Calculated properties

| Compound | Space group | Case | expt. | Theory | Remark | Result |
|---|---|---|---|---|---|---|
| orthorhombic FeSiB | Cmcm, No. 63 | - | - | r²SCAN | - | shear modulus 88 GPa; Young's modulus 223 GPa |
| orthorhombic Fe3Co5 | Cmmm, No. 65 | - | - | r²SCAN | - | net moment 2.3 μB/atom |
| cubic Ba6Mg23(100) slab | Fm-3m, No. 225 | - | - | r²SCAN | - | surface energy 0.6 J/m2 |
| rhombohedral YTiN2 | R-3m, No. 166 | - | - | r²SCAN | - | volume 12 Å³/atom |
| trigonal ZrTi3As4 | P3m1, No. 156 | - | - | linear response in r2SCAN | - | electron-phonon coupling λ 0.206 |
| trigonal barium cadmium tantalate | P-3m1, No. 164 | - | - | r²SCAN | - | lattice thermal conductivity along a at 300 K by the Boltzmann equation in r2SCAN 2.65 W/(m K); lattice thermal conductivity along b at 300 K by the Boltzmann equation in r2SCAN 2.65 W/(m K); lattice thermal conductivity along c at 300 K by the Boltzmann equation in r2SCAN 1.77 W/(m K); free path beyond which half of the heat is carried at 300 K by the Boltzmann equation in r2SCAN 2.5 nm; mean lattice thermal conductivity with one isotope of each element at 300 K by the Boltzmann equation in r2SCAN 2.36 W/(m K); share of the heat-carrying phonons' scattering that is by four-phonon collisions at 300 K by the Boltzmann equation in r2SCAN 21.0 % |
| chalcopyrite silver aluminum sulfide | I-42d, No. 122 | - | - | HSE06 | - | complexity factor of the holes in HSE06 5.2; hole mass in HSE06, in the lightest direction 1.72 mₑ; hole mass in HSE06, in the heaviest direction 2.83 mₑ; least vertical distance from the holes' band to the next, near its edge, in HSE06 0.25 eV; assured complexity factor of the holes in HSE06 1.2; assured density-of-states mass of the holes in HSE06 2.21 mₑ |
| rhombohedral Hf3NbC2N2(01-18) slab | R-3m, No. 166 | - | - | r²SCAN | - | work function 2.7 eV |
| Mg2CdSe2S | Cmc21 | - | - | HSE06 | - | theoretical least direct gap 3.11 eV; density 3.74 g/cm³; energy above competing phases 30 meV/atom |
| orthorhombic BaDyCuTe3 | Cmcm, No. 63 | - | - | DD-RSH-CAM | 4f levels left out | theoretical excess of the least direct gap over the band gap by DD-RSH-CAM 0.29 eV |
| monoclinic Ca2CuGe2 | C2/m, No. 12 | - | - | r²SCAN | - | density 4.53 g/cm³; energy above competing phases 6 meV/atom; cohesive energy 3.77 eV/atom; states at Fermi level 0.31 per eV per atom |
| rhombohedral molybdenum trifluoride(01-12) slab | R-3c, No. 167 | - | - | r²SCAN | - | surface energy 0.8 J/m2 |
| trigonal Mg2MnF6 | P-31m, No. 162 | - | - | r2SCAN+U+rVV10 | without scattering by spins | lattice thermal conductivity along a at 300 K by the Boltzmann equation in r2SCAN+U 9.24 W/(m K); lattice thermal conductivity along b at 300 K by the Boltzmann equation in r2SCAN+U 9.24 W/(m K); lattice thermal conductivity along c at 300 K by the Boltzmann equation in r2SCAN+U 7.31 W/(m K); mean lattice thermal conductivity with one isotope of each element at 300 K by the Boltzmann equation in r2SCAN+U 8.63 W/(m K); lattice thermal conductivity in its best direction at 300 K by the Boltzmann equation in r2SCAN+U 9.24 W/(m K) |
| cubic Zr3SnN | Pm-3m, No. 221 | - | - | r²SCAN | - | density 7.33 g/cm³; energy above competing phases 207 meV/atom; cohesive energy 5.96 eV/atom; states at Fermi level 1.32 per eV per atom |
| monoclinic iron(II) oxide | C2/c, No. 15 | - | FeO (wüstite, NaCl type, Fm-3m): density 5.7 g/cm³ (iron-deficient Fe1-xO) | HSE06 | - | theoretical least direct gap 2.29 eV; density 5.85 g/cm³; energy above competing phases -11 meV/atom |
| spinel CdIn2O4 | Fd-3m | temperature: 300, mass of: Cd, mass: 200.6 | - | Boltzmann equation in r2SCAN, with Cd's mass set to 200.6 | - | mean lattice thermal conductivity at 300 K by the Boltzmann equation in r2SCAN, with one element's mass changed 13.10 W/(m K); lattice thermal conductivity in its best direction at 300 K by the Boltzmann equation in r2SCAN, with one element's mass changed 13.10 W/(m K); lattice thermal conductivity in its worst direction at 300 K by the Boltzmann equation in r2SCAN, with one element's mass changed 13.10 W/(m K); ratio of the best direction's lattice thermal conductivity to the worst's at 300 K by the Boltzmann equation in r2SCAN, with one element's mass changed 1.00; mean lattice thermal conductivity with one isotope of each element at 300 K by the Boltzmann equation in r2SCAN, with one element's mass changed 13.27 W/(m K); mean width of the phonons, as a share of their frequency, at 300 K by the Boltzmann equation in r2SCAN, with one element's mass changed 1.56 % |
| D022-TiGa3 | - | - | - | r²SCAN | - | density 6.90 g/cm³; energy above competing phases -34 meV/atom; cohesive energy 3.69 eV/atom; states at Fermi level 0.33 per eV per atom |
| rhombohedral Ni2MnTi3(AsO4)6 | R3, No. 146 | - | - | r2SCAN+U | - | volume 13 Å³/atom |
| TiSn2O4 | P42/mbc | - | band gap 1.5 eV (powder, surface photovoltage spectroscopy) | HSEsol | - | theoretical band gap 1.9 eV |
| LiLuTeS | R3m | - | - | r²SCAN | - | energy of formation -1.7 eV/atom |
| Sc2O3 | R-3c | - | Sc2O3 (cubic, Ia-3): refractive index 1.9943 (at 589 nm) | PBE0, of the electrons alone, at long wavelengths | - | birefringence 0.061; refractive index 2.001 |
| indium antimonide-I | - | temperature: 300 | thermal conductivity 0.18 W/(cm K) (300 K) | HSE06 | - | lattice thermal conductivity in its best direction at 300 K by the Boltzmann equation in HSE06 17.11 W/(m K); mean lattice thermal conductivity with one isotope of each element at 300 K by the Boltzmann equation in HSE06 17.23 W/(m K); share of the heat-carrying phonons' scattering that is by four-phonon collisions at 300 K by the Boltzmann equation in HSE06 18.8 %; free path beyond which half of the heat is carried at 300 K by the Boltzmann equation in HSE06 278.4 nm; lattice thermal conductivity along a at 300 K by the Boltzmann equation in HSE06 17.11 W/(m K); lattice thermal conductivity along b at 300 K by the Boltzmann equation in HSE06 17.11 W/(m K) |
| triclinic BaSrLaBiO6 | P-1, No. 2 | - | - | G0W0 from r2SCAN (with r2SCAN's spin-orbit coupling added) | - | theoretical least direct gap by G0W0 with spin-orbit coupling 4.23 eV; theoretical excess of the least direct gap over the band gap by G0W0 with spin-orbit coupling 0.27 eV |
| cadmium thiogallate (CdGa2S4) | - | - | - | ensemble Monte Carlo (on r2SCAN's valleys corrected by HSE06) | - | mean velocity of electrons over their first 50 nm at 100 kV/cm 1.79 10⁷ cm/s; drift velocity of electrons at 100 kV/cm 1.67 10⁷ cm/s |